Calculated properties

compound	space group	system	functional	result	experiment
Pd10Au2SeS	I4/mmm	+2% uniaxial strain along [001]	mTASK	density of states within about 0.4 eV of the Fermi energy 0.568 states/eV per atom	-
Hf5VC6	C2/m, #12	-	r²SCAN	density of states within about 0.4 eV of the Fermi energy 0.252 states/eV per atom	-
Ca3Mo2O7	I4/mmm, #139	in the unit cell of Ca3Mn2O7	r2SCAN+rVV10	density of states within about 0.4 eV of the Fermi energy 0.329 states/eV per atom	-
Ca3Cu2O4Cl2	I4/mmm	+2% biaxial strain in the (100) plane	LAK	density of states within about 0.4 eV of the Fermi energy 0.144 states/eV per atom	-
Nb2RuIrO8	Imm2, #44	biaxially strained by +1.5% in the (001) plane	AM05	density of states within about 0.4 eV of the Fermi energy 0.327 states/eV per atom; spin polarization near E_F -18.51 %; largest on-site spin moment 0.402 μB	-
MnIrO4	P21	-	rVV10	density of states within about 0.4 eV of the Fermi energy 0.488 states/eV per atom; spin polarization near E_F 35.84 %; largest on-site spin moment 2.618 μB	-
Nb2CoAl4	Cm	no spin	HSEsol	density of states within about 0.4 eV of the Fermi energy 0.389 states/eV per atom	-
CoPt3	C2/m, #12	magnetic moments in a 120° spiral	LDA	density of states within about 0.4 eV of the Fermi energy 1.384 states/eV per atom; largest on-site spin moment 1.801 μB; energy referenced to the solution from a parallel initial spin alignment 53.84 meV per Co atom	CoPt3 (Pm-3m): ordered moment = 1.64 μB (for Co, polarized neutron diffraction)
Zr3PdSi3	C2/m, #12	-	r²SCAN	density of states within about 0.4 eV of the Fermi energy 0.423 states/eV per atom	-
CuMn2O4 (copper manganite)	Fd-3m, #227	tetrahedral spin order	WC	density of states within about 0.4 eV of the Fermi energy 0.644 states/eV per atom; largest on-site spin moment 2.190 μB; energy relative to the solution from a ferromagnetic initial guess 96.53 meV per Mn atom	-
TaSn2PtSe8	P3m1	-	r2SCAN+rVV10	density of states within about 0.4 eV of the Fermi energy 0.200 states/eV per atom	-
Ta2AsP	Imm2, #44	ordered, space group Imm2, 50% unlike pairs	PBEsol	density of states within about 0.4 eV of the Fermi energy 0.210 states/eV per atom; energy difference ΔE with respect to the Imm2 arrangement having 17% dissimilar-atom pairs -2.919 meV atom⁻¹	-